DFT results

DFT (PBEsol) predicts that F9MnTi2 in P-3m1, #164 (remark: without LO-TO splitting) has a highest optical phonon frequency at Γ of 655 cm-1.

HSE06 hybrid DFT gives O5SbSrV in P-1, #2 (biaxially strained by -2% in the (100) plane) an atomic volume of 15.7 Å3/atom.

rVV10 gives Mo2SSeTe2 in P3m1 a heat of formation of -0.44 eV atom⁻¹.

r2SCAN meta-GGA gives CoH6Rb3 in Fm-3m, #225 a ν (Hill average) of 0.242, a speed of sound (longitudinal, polycrystalline) of 3.699 km s⁻¹, a v_t (polycrystal) of 2.157 km s⁻¹ and a Debye temperature from elastic constants of 286.7 K.

DFT (PBEsol) predicts that Rh2Si2U in Fmmm, #69 ((110)-plane biaxial strain: +2.25%, cell clamped out of plane) has a DOS within ~0.4 eV of E_F of 1.586 states/eV per atom, a maximum local spin moment of 1.818 μ_B, a strain energy of 22.81 meV/atom and a mean in-plane stress (negative in compression) of 9.456 GPa. When unstrained Rh2Si2U (ThCr2Si2 type, I4/mmm) is measured, the ordered moment is 1.95 μB (for U).

PET-OMat-S (machine-learned potential) gives NbRhV4 in F-43m, #216 a frequency of the lowest Γ-point optical mode (negative values denote imaginary frequencies) of 127.3 cm-1.

DFT (PBEsol) predicts that FeMnSi2Y in C2, #5 has an atomic volume of 14.8 Å3/atom.

MS-B86bl predicts that ordered CsMg0.5Cd0.5Sb0.75As0.25 in Fmm2, #42 has a hole eff. mass (directional harmonic avg.) of 0.414 m_0.

r2SCAN meta-GGA predicts that Mg2MnSe3 in Imm2, #44 (magnetic configuration: parallel) has a magnetization M of 0.83 μ_B/atom.

DFT (PBEsol) predicts that Al3CoTa2 in P6_3/mmc, #194 has a heat of formation of -0.42 eV atom⁻¹.

HSE06+D3 gives C12H12N2Te2 in P-1 (at 1.5 GPa) an a-axis lattice constant of 6.555 angstrom, a length of lattice vector b of 7.336 angstrom, a c-axis lattice parameter of 7.470 angstrom, a crystallographic density D_x of 2.491 g/cm³, an average nearest-neighbor distance of 1.215 angstrom and a shortest bond length from Te to its first coordination sphere of 2.108 angstrom.

HSEsol predicts that Sn3Te10V2 in C2/m, #12 has a maximum local spin moment of 1.945 μ_B.

DFT (PBEsol) gives InKRbSb in P-6m2, #187 a calculated E_gap of 0.00 eV.

PET-OMat-S (machine-learned potential) predicts that Cu8Nb in I4/mmm, #139 has a heat of formation of 0.12 eV atom⁻¹.

DFT-LDA predicts that CFN in I4mm, #107 has a m_e* of 0.87 m_0.

MACE-MPA-0+D3(BJ) (machine-learned potential) predicts that ScHOSe in Cmc21 (remark: without LO-TO splitting) has a highest optical phonon frequency at Γ of 2111 cm-1.

DFT (PBEsol) predicts that HfNbZn6 in P4/mmm, #123 has a bulk modulus B_0 of 126 GPa.

PBEsol+D3 predicts that C10H6Ga2F4N4 in C2/m, #12 (remark: doubtful: it includes the strain energy of another functional's geometry) has a heat of formation of -0.34 eV atom⁻¹.

rVV10 predicts that C22H17N in C2, #5 (4 GPa) (remark: doubtful: the cell isn't fully relaxed) has an atomic volume of 8.0 Å3/atom. When C22H17N (C2) at ambient pressure is measured, the volume is 9.67 Å³/atom (133 K, diffraction).

MACE-MPA-0 (machine-learned potential) predicts that Ag4Ge3Sr in P4/mmm, #123 has a bulk modulus B_0 of 61 GPa.

HSE06 hybrid DFT gives Mn2NbTe6 in C2/m, #12 a magnetization M of 0.55 μ_B/atom.

MACE-MPA-0 (machine-learned potential) gives GeOZn3 in Pm-3m, #221 a single-crystal elastic constant C11 of 119.8 GPa, a single-crystal elastic constant C12 of 88.92 GPa and a single-crystal elastic constant C44 of -7.77 GPa.

LDA (VWN) predicts that NbVS2Se2 in P-3m1 (no spin) has a DOS within ~0.4 eV of E_F of 0.633 states/eV per atom.

SCAN predicts that CoAgAl2 in Fm-3m (remark: doubtful: it includes the strain energy of another functional's geometry) has a heat of formation of -0.23 eV atom⁻¹.